DFT results

MgCuSb [I-4m2], under -1.5% of biaxial strain in the (001) plane
functional: DFT-PBEsol
electronic density of states near the Fermi level (within about 0.4 eV): 0.137 states/eV per atom

B2 LuAu [#221], (110) surface, t_film = 10.0 Å
functional: DFT-PBE
work function: 3.56 eV

NaCdSb [#62], (010) surface, t_film = 4.7 Å
functional: DFT (r2SCAN)
surface energy: 0.45 J/m²

ThSi2-type barium digermanide
functional: DFT-PBEsol
formation energy from the elements: -0.55 eV per atom

Co3Al [Pm-3m], (111) surface, 4.1 Å film
functional: DFT-PBEsol
surface energy: 2.01 J/m²

PtNiSi2 [#31], (100) surface, t_film = 3.5 Å
functional: DFT (LDA)
electronic density of states near the Fermi level (within about 0.2 eV): 0.682 states/eV per atom

chalcopyrite lithium indium diselenide, (110) surface, t_film = 6.3 Å
functional: DFT-PBEsol
⟨d_NN⟩: 2.506 Å
film thickness t from the outermost nuclear positions: 4.522 Å
closest atom–atom distance: 2.450 Å

Ta2Ag [#65], neutral antisite tantalum on the silver sublattice (TaAg), 36 atoms/cell
functional: DFT (r2SCAN)
electronic density of states near the Fermi level (within about 0.4 eV): 0.844 states/eV per atom

HfTaNbC3 [#44], (010) surface, t_film = 4.5 Å
functional: PET-OMAD-S (machine-learned potential)
surface energy: 1.79 J/m²

TiRh [#166], (11-20) surface, t_film = 7.3 Å
functional: vdW-DF-cx
work function: 4.01 eV

ordered In0.5Ga0.5Te [#186], 2D sheet, 2L
functional: PBE+D4
calculated energy band gap: 0.81 eV

TiVCo2Si2 [#11], (010) surface, t_film = 3.6 Å
functional: DFT-PBEsol
calculated energy band gap: 0.00 eV

CdCl2 [P-4m2]
functional: PBE+D3(BJ)
cell volume per atom: 28.7 Å^3/atom
experimental value: CdCl2 (R-3m): volume = 24.94 Å³/atom (diffraction)

Mg3SSe2 [I-4m2], (100) surface, 6.2 Å film
functional: HSE06@PBE
calculated direct gap E_g,dir: 3.707 eV

Ba2HfO4 [#139], (001) surface, t_film = 6.8 Å
functional: DFT-PBE
⟨d_NN⟩: 2.319 Å
film thickness t from the outermost nuclear positions: 4.175 Å
closest atom–atom distance: 2.087 Å

LaRuSi [#129], copper dopant on a ruthenium site (CuRu), substituted fraction x = 1/8
functional: DFT-PBE
electronic density of states near the Fermi level (within about 0.4 eV): 0.627 states/eV per atom